Simulation summary

- Cd2ZnS3 (Imm2): DFT (PBE) calculated band gap 1.34 eV
- Cu4NH (P-43m): PBE+D3(BJ) calculated band gap 0.00 eV
- TaNbP2 (Imm2), +2.4% biaxial strain in the (010) plane, other dimensions held: r2SCAN meta-GGA calculated band gap 0.00 eV
- ZrGe2SiO8 (Cmmm), +1.6% biaxial strain in the (001) plane, other dimensions held: HSE06@PBE calculated band gap 3.80 eV
- ordered Hf0.25Zr0.5Ti0.25O2 (I-4), +3% [001] uniaxial strain: DFT (PBE) calculated band gap 3.44 eV
- As2O3 (arsenic(III) oxide) (P-3m1): DFT (PBEsol) calculated band gap 0.75 eV; vs measured: As2O3 (monoclinic, P21/c): band gap 4.0 eV
- NiTi (P21/m), -3% equibiaxial strain in (010): DFT (PBE) calculated band gap 0.00 eV; vs measured: unstrained NiTi (martensite, P21/m): band gap 0 eV (metallic, no gap)
- ordered GeS0.5Se1.5 (C2): HSE06@PBE calculated band gap 2.60 eV
- sinoite (disilicon dinitride oxide), -0.5% equibiaxial strain in (001): PBE0@PBE calculated band gap 7.21 eV
- ScNbTe2 (P-3m1): optB86b-vdW calculated band gap 0.00 eV
- CdZnSSe (Pmm2), +1.6% uniaxial strain along [001]: MS2 calculated band gap 1.17 eV; vs measured: Cd0.5Zn0.5S0.5Se0.5 (wurtzite, P63mc): band gap 2.45 eV (film, 300 K, optical transmission)
- triclinic copper(II) tungstate: DFT-LDA (remark: doubtful) calculated band gap 0.00 eV; vs measured: band gap 2.3 eV